DFT results

According to RPBE, a nanosheet of WSeTe has a calculated minimum vertical band gap of 1.286 eV.
According to PW91, GaAlN₂ [P3m1, No. 156] has a calculated minimum vertical band gap of 2.825 eV.
According to hybrid DFT (HSE06), cubic lithium bismuthide has a calculated minimum vertical band gap of 1.727 eV.
At the hybrid DFT (HSE06) level, Sn2GeSi [R3m] shows a calculated minimum vertical band gap of 0.236 eV.
Experiment gives BaTiO3 (P4mm) a smallest direct gap of 3.13 eV (tetragonal, single crystal, 298 K, from k^2 extrapolation, optical absorption edge). According to PW91, tetragonal BaTiO3 [P4mm] has a calculated minimum vertical band gap of 2.302 eV.
According to revPBE, a sheet of CdBrI has a calculated minimum vertical band gap of 2.776 eV.
At the DFT (r2SCAN) level, Sr3Mo2O9 [R-3c] shows a calculated minimum vertical band gap of 3.196 eV.
According to GW (G0W0@PBE), InGaS₂ [R3m, No. 160] (+2% (0001) biaxial strain) has a calculated minimum vertical band gap of 1.385 eV.
At the HSE06@PBE level, NaH [Fm-3m] (+2.4% uniaxial strain along [001]) shows a calculated minimum vertical band gap of 5.748 eV.
As measured, unstrained LaBr3 (P63/m) has an optical gap of 5.4 eV (10 K, synchrotron luminescence excitation spectra). At the GW (G0W0@PBE) level, hexagonal lanthanum bromide (+2.4% (0001) biaxial strain) shows a calculated minimum vertical band gap of 5.970 eV.
At the GW (G0W0@LDA) level, HfPtS4 [P2/m] shows a calculated minimum vertical band gap of 1.381 eV.
According to HSE06@PBE, a sheet of GeSe (+2.25% uniaxial strain along a shortest lattice vector) has a calculated minimum vertical band gap of 1.253 eV.
At the DFT (LDA) level, Ge3N4 [P31c] shows a calculated minimum vertical band gap of 2.404 eV.
According to PW91, a nanosheet of GaHO₂ has a calculated minimum vertical band gap of 3.001 eV.
At the HSE06@PBE level, RbAuSe [Cmcm, No. 63] (+0.8% (100) biaxial strain) shows a calculated minimum vertical band gap of 2.821 eV.
At the DFT (PBEsol) level, BaSrSb₄O₁₂ [P2/m, No. 10] (+1.5% [100] uniaxial strain) shows a calculated minimum vertical band gap of 2.897 eV.